Calculated properties

| formula | space group | case | theory | remark | result | measured |
|---|---|---|---|---|---|---|
| Cs3P2 | C2/c | (111) surface | r²SCAN+rVV10 | - | workfunction 1.0 eV | - |
| CrB-type GaLa | #63 | - | r2SCAN meta-GGA | - | formation energy per atom -0.7 eV atom⁻¹ | - |
| CuGa2AsTe2 | I-4m2, No. 119 | - | r²SCAN+rVV10 | - | formation energy per atom -0.3 eV atom⁻¹ | - |
| SnV$_{7}$ | #139 | - | r2SCAN meta-GGA | the magnetic order is undecided | magnetic moment per atom 0.1 μ_B/atom | - |
| Ge$_{3}$Pd$_{8}$ | #147 | - | r2SCAN meta-GGA | - | magnetic moment per atom 0.0 μ_B/atom | - |
| tetragonal FOY | #129 | vanadium substitutional on yttrium | the study of a defect (r²SCAN, against HSE06's band edges) | - | E$_{f}$(defect) at E$_{F}$ = (E$_{V}$ + E$_{C}$)/2 for the most favorable chemical potentials 1.50 eV | - |
| NbTe$_{5}$ | #63 | - | r²SCAN+rVV10 | - | mean atomic volume 32 Å³/atom | - |
| AgIn8(PF6)7F6 | P1 | (100) surface | r2SCAN meta-GGA | may be polar | E$_{surf}$ 0.2 J/m^2 | - |
| MgNiSi$_{2}$ | #11 | (100) surface | the study of adsorption in BEEF-vdW (on RPBE's structures) | - | BEEF-vdW ensemble spread of the H* binding energy 0.07 eV; BEEF-vdW ensemble standard deviation of the CO adsorption energy 0.11 eV; BEEF-vdW ensemble uncertainty in the adsorption energy difference between H and CO 0.09 eV | - |
| Pd$_{3}$Zr$_{7}$ | #186 | - | r2SCAN meta-GGA | - | bulk elastic modulus 87 GPa | - |
| N$_{2}$ScTi | #166 | - | r2SCAN meta-GGA | - | D$_{calc}$ 4.86 g/cm^3; ΔE vs. competing phases 6 meV atom⁻¹; cohesion energy 6.63 eV atom⁻¹; total density of states (TDOS) at E$_{F}$ 0.25 per eV per atom | - |
| Sc5Cu2 | I4/mmm | - | r2SCAN meta-GGA | - | maximum on-site magnetic moment 0.63 Bohr magnetons; saturation magnetisation μ_0M_s 0.09 T; magnitude of the spin polarization at the Fermi level 22 %; energy change from FM to the most stable non-FM ordering 10 meV per magnetic atom | - |
| NiTi$_{8}$Zn$_{3}$ | #123 | (001) surface, alternative termination, non-spin-polarized | r2SCAN meta-GGA | - | E$_{surf}$ 1.8 J/m^2 | - |
| AgGdGe | #189 | - | r2SCAN meta-GGA | - | formation energy per atom -0.7 eV atom⁻¹ | - |
| NTaTi$_{3}$ | #221 | (100) surface | r2SCAN meta-GGA | - | r2SCAN energy change on adsorption of H$_{2}$O without dissociation -0.88 eV | - |
| ordered Sr$_{0.5}$Ca$_{0.5}$AlSiN$_{3}$ | #1 | - | HSE06 hybrid DFT | - | mean atomic volume 12 Å³/atom | - |
| tetragonal CdP$_{2}$ | - | carbon substitutional on phosphorus (CP) | r²SCAN, against HSE06's band edges | - | donor ionization energy 1.69 eV; defect acceptor level above the valence band edge 0.61 eV; depth of the defect's deepest level from the nearer band edge 0.61 eV | - |
| fcc Cu | - | - | r²SCAN+rVV10 | - | bulk elastic modulus 171 GPa | bulk modulus 140 GPa (293 K, soft) |
| wurtzite-kesterite Ag$_{2}$S$_{4}$SiZn | - | - | r2SCAN meta-GGA | - | calculated electronic band gap 2.2 eV | optical gap 3.28 eV (at an unstated temperature, by diffuse reflectance spectroscopy) |
| HfTi5C4 | C2/m | (100) surface | the study of a molecule's splitting in DFT (r²SCAN, on a path from the gas that only a learned potential relaxed) | on (100) | r²SCAN barrier height E$_{b}$ for dissociative chemisorption of gaseous H$_{2}$O 0.00 eV | - |
| AlC$_{2}$Hf$_{3}$ MAX phase | #194 | interstitial sulfur atom (S$_{\mathrm{i}}$) | r2SCAN meta-GGA | - | interstitial sulfur binding energy 0.98 eV; lattice volume expansion due to a single sulfur interstitial 2.4 Å3; change in the cell's net magnetic moment due to a single sulfur interstitial 0.00 Bohr magnetons | - |
| Ni$_{7}$Pd$_{5}$ | #12 | - | r2SCAN meta-GGA | - | rigidity modulus 66 GPa; Young's modulus E 177 GPa | - |
| Zn2AuAlS4 | I-42m | - | GGA-PBEsol | - | D$_{calc}$ 5.06 g/cm^3; ΔE vs. competing phases 76 meV atom⁻¹ | - |
| Cu$_{3}$FeS$_{4}$ | #121 | - | r2SCAN meta-GGA | - | bulk elastic modulus 85 GPa | - |
| CoGa$_{4}$Pr$_{2}$Si$_{2}$ | #139 | - | r2SCAN meta-GGA | - | rigidity modulus 59 GPa; Young's modulus E 144 GPa | - |
| BiPd | #194 | (11$\bar{2}$2) surface | r2SCAN meta-GGA | - | H adsorption energy (r2SCAN) 0.12 eV; S adsorption energy (r2SCAN) -0.28 eV; r2SCAN adsorption energy of H relative to that of S 0.40 eV | - |
| Hf$_{2}$Te | #194 | (0001) surface | r2SCAN meta-GGA | - | workfunction 4.8 eV | - |
| L21 Pt$_{2}$ScSn | - | (111) surface | r2SCAN meta-GGA | - | workfunction 4.7 eV | - |
| Ta11RuSi24 | C2 | - | GGA-PBEsol | - | magnetic moment per atom 0.0 μ_B/atom | - |
| In$_{2}$SbSe | #123 | (210) surface | GGA-PBEsol | - | workfunction 4.4 eV | - |
| CdN$_{3}$O$_{6}$Rb | #146 | - | the study of doping limits (r²SCAN+rVV10, against HSE06's band edges) | - | n-type doping limit (E$_{CBM}$ − E$_{F}$) 1.64 eV | - |
| CaO$_{3}$Ti | #38 | - | HSE06 hybrid DFT | - | formation energy per atom -3.3 eV atom⁻¹ | CaO3Ti (Pnma): formation enthalpy -1661 kJ/mol (298 K, Kubaschewski's thermochemical tables) |